When trigonal NiAuAg<sub>2</sub>In<sub>2</sub> in P3m1, No. 156 is calculated with SevenNet-0 (machine-learned potential), the ΔH<sub>f</sub> is -0.03 eV/atom.
We ran DFT (PBEsol) on orthorhombic Sn in Imma, No. 74 and found that its density of states within about 0.4 eV of the Fermi energy is 0.481 states/eV per atom.
When tetragonal CoGa<sub>3</sub> in P4<sub>2</sub>/mnm, No. 136 is calculated with DFT (PBEsol), the density of states within about 0.4 eV of the Fermi energy is 0.397 states/eV per atom.
We ran optB88-vdW on monoclinic Li<sub>2</sub>Au<sub>3</sub>H<sub>6</sub> in C2/m, No. 12 and found that its wavenumber of the lowest-lying optical phonon at the Brillouin zone centre (negative if imaginary) is -282.9 1/cm.
When TiTa2Nb3N6 in P3m1 (-0.8% biaxial strain in the (0001) plane) is calculated with r2SCAN meta-GGA, the length of lattice vector a is 2.918 Å, the lattice parameter c is 17.14 Å, the calculated density is 10.15 g/cm3, the average nearest-neighbor distance ⟨d<sub>NN</sub>⟩ is 2.202 Å, the minimum distance from Ta to its nearest neighbors is 2.192 Å and the longest Ta bond length in the first coordination shell is 2.222 Å.
We ran MACE-MPA-0 (machine-learned potential) on ε-FeSi in P213 (+0.5% biaxial strain in the (111) plane) and found that its strain-induced change in total energy is 0.638 meV per atom and its mean biaxial stress (tension positive) is 1.906 GPa.
When YFe2Si2 in I4/mmm (-1% biaxial strain in the (001) plane) is calculated with DFT-LDA, the density of states within about 0.2 eV of the Fermi energy is 0.967 states/eV per atom.
When rhombohedral ZnTlInO<sub>4</sub> in R3m, No. 160 is calculated with SevenNet-l3i5+D3(BJ) (machine-learned potential), the bulk modulus B<sub>0</sub> is 129 GPa.
We ran DFT (PBEsol) on cubic Fe<sub>3</sub>O<sub>4</sub> in Fd-3m, No. 227 and found that its volume is 9.3 Å^3/atom. Experiment gives it a volume of 10.56 Å³/atom (diffraction).
We ran rev-vdW-DF2 on trigonal WSSe in P3m1, No. 156 and found that its volume is 19.2 Å^3/atom.
When Ge2STe in Cm (-1.2% uniaxial strain along [100]) is calculated with HSE06 hybrid DFT, the calculated energy band gap is 0.95 eV.
When tetragonal SnZnO<sub>2</sub> in P4mm, No. 99 (at 4.5 GPa) is calculated with rVV10, the CBM effective mass is 0.48 m0.
We ran PET-OMat-S (machine-learned potential) on trigonal Pb<sub>2</sub>SSe in P3m1, No. 156 and found that its stiffness matrix element C11 is 48.31 GPa, its stiffness matrix element C12 is 50.69 GPa, its stiffness matrix element C13 is 9.32 GPa, its stiffness matrix element C33 is 49.54 GPa and its stiffness matrix element C44 is 10.69 GPa.
We ran rev-vdW-DF2 on Mo2S3Se in Pmc21 and found that its relative energy vs. Pmm2 ordering is -2.387 meV per atom.
We ran rigid-ion Morse (force field) on orthorhombic Si<sub>2</sub>GeO<sub>6</sub> in C222, No. 21 (+1.6% biaxial strain in the (001) plane, other dimensions held) and found that its strain-induced change in total energy is 6.251 meV per atom and its mean biaxial stress (tension positive) is 4.099 GPa.
We ran SevenNet-l3i5 (machine-learned potential) on rhombohedral Cu<sub>2</sub>NbBiO<sub>6</sub> in R-3, No. 148 and found that its ΔH<sub>f</sub> is -1.31 eV/atom.
When hexagonal RhCo in P-6m2, No. 187 (+1.5% biaxial strain in the (11-20) plane) is calculated with MACE-MPA-0 (machine-learned potential), the volume is 13.2 Å^3/atom.
When tetragonal Pb<sub>2</sub>HfTiO<sub>6</sub> in P4/mmm, No. 123 is calculated with DFT (PBE), the calculated energy band gap is 1.75 eV.
We ran DFT (PBE) on vacancy-ordered double perovskite Cs<sub>2</sub>SnI<sub>6</sub> (-2.25% uniaxial strain along [111]) and found that its strain-induced change in total energy is 0.932 meV per atom and its σ<sub>uniaxial</sub> (tensile > 0) is -0.273 GPa.
We ran GW (G0W0@PBE) on monoclinic SnGe<sub>3</sub>Se<sub>4</sub> in Pm, No. 6 (-3.6% uniaxial strain along [010]) and found that its calculated direct band gap is 1.025 eV.
When tetragonal Mn2Sb in P4/nmm is calculated with DFT (PBE), the density of states within about 0.4 eV of the Fermi energy is 0.858 states/eV per atom and the maximum site-projected spin moment is 3.308 Bohr magnetons. When it is measured, the ordered moment is 3.87 μB (single crystal, for Mn, single-crystal neutron diffraction extrapolated to 0 K).
We ran DFT (PBEsol) on orthorhombic Ru<sub>3</sub>Ir in Pmm2, No. 25 (+0.75% biaxial strain in the (010) plane) and found that its density of states within about 0.2 eV of the Fermi energy is 0.794 states/eV per atom, its mean magnitude of the group velocity on the Fermi surface is 5.889 10⁵ m/s, its strain-induced change in total energy is 3.478 meV per atom and its mean biaxial stress (tension positive) is 5.482 GPa.
When monoclinic SnSi<sub>6</sub>Ge<sub>7</sub> in C2, No. 5 (+0.5% biaxial strain in the (100) plane) is calculated with PET-OMAD-S (machine-learned potential), the strain-induced change in total energy is 0.415 meV per atom and the mean biaxial stress (tension positive) is 0.601 GPa.
When hexagonal Hf<sub>5</sub>ZrN<sub>6</sub> in P-6m2, No. 187 is calculated with r2SCAN meta-GGA, the volume is 11.6 Å^3/atom.
We ran PET-OMat-S (machine-learned potential) on hexagonal KAs<sub>4</sub>O<sub>6</sub>I in P6/mmm, No. 191 (+1% biaxial strain in the (0001) plane) and found that its volume is 20.2 Å^3/atom. When unstrained KAs4O6I (P6/mmm) is measured, the volume is 18.35 Å³/atom (diffraction).
We ran rev-vdW-DF2 on trigonal W<sub>3</sub>MoSe<sub>5</sub>Te<sub>3</sub> in P3m1, No. 156 (-1.5% biaxial strain in the (0001) plane) and found that its volume is 21.9 Å^3/atom.
When tetragonal MgZnO<sub>2</sub> in P4/mmm, No. 123 (+2% uniaxial strain along [100], other dimensions held) is calculated with LDA (VWN), the calculated direct band gap is 2.897 eV. Measurements on MgZnO2 (alloy, P63mc) find a band gap of 4.5 eV (film).
We ran DFT (PBE) on monoclinic CoIr<sub>2</sub>PdSi<sub>4</sub> in Pm, No. 6 (at 12 GPa) and found that its volume is 13.2 Å^3/atom.
When trigonal YSc<sub>2</sub>N<sub>3</sub> in P-3m1, No. 164 (+2% uniaxial strain along [0001]) is calculated with r2SCAN meta-GGA (remark: without LO-TO splitting), the maximum zone-center phonon frequency (no LO-TO splitting) is 626 1/cm.
When rock-salt BaS in Fm-3m, No. 225 (+2% uniaxial strain along [001]) is calculated with DFT (PBE), the low-frequency dielectric constant is 15.9. As measured, unstrained BaS (Fm-3m) has a static permittivity of 11.3.
When monoclinic Ta<sub>2</sub>Nb<sub>2</sub>AsP<sub>3</sub> in Cm, No. 8 (-1.2% biaxial strain in the (010) plane) is calculated with PET-MAD-S 1.6 (machine-learned potential), the volume is 16.0 Å^3/atom.
When a sheet of WPI (-1.5% biaxial strain in its plane) is calculated with MACE-MPA-0 (machine-learned potential) (remark: without LO-TO splitting), the maximum zone-center phonon frequency (no LO-TO splitting) is 266 1/cm.